Calculated properties

With r2SCAN meta-GGA, we obtain for Ca6S2SeTe3 (C2, #5) a volume of 28.2 Å³/atom.
With rVV10, we obtain for ScBiSb2Se2Te4 (Pm) a volume of 31.9 Å³/atom.
With PET-OMAD-S (machine-learned potential), we obtain for OsRh2Ta (C2/m, #12) a volume of 14.3 Å³/atom.
Calculations on Al2As3B (Imm2, #44) ((100) plane strained biaxially by +1%) with PET-OMat-S+D3(BJ) (machine-learned potential) yield a volume of 19.7 Å³/atom.
With PET-OMAD-S (machine-learned potential), we obtain for baddeleyite-type HfO2 ([001] axis strained uniaxially by +3%) a volume of 11.5 Å³/atom. As measured, unstrained HfO2 (P21/c) has a volume of 11.53 Å³/atom (diffraction).
Calculations on InPd (R-3m, #166) with HSE06 hybrid DFT yield a volume of 17.5 Å³/atom.
With DFT (PBEsol), we obtain for GeTe2 (Fdd2, #43) a volume of 35.2 Å³/atom.
With HSE06 hybrid DFT, we obtain for BaIn2Pt2 (I4/mmm, #139) a volume of 24.4 Å³/atom.
Calculations on C2GaGeZr4 (P-6m2, #187) with HSE03 yield a volume of 16.7 Å³/atom.
Calculations on Cl4MgNa2 (Cmmm, #65) with WC yield a volume of 24.5 Å³/atom.
Calculations on Hg3MgSeTe3 (R3m, #160) ((0001) plane strained biaxially by +0.8%) with DFT (PBEsol) yield a volume of 33.1 Å³/atom.
With r2SCAN meta-GGA, we obtain for anatase TiO2 (I41/amd) (+0.75% uniaxial strain along [100]) a volume of 11.4 Å³/atom. Experiment gives unstrained TiO2 (I41/amd) a volume of 11.36 Å³/atom (diffraction).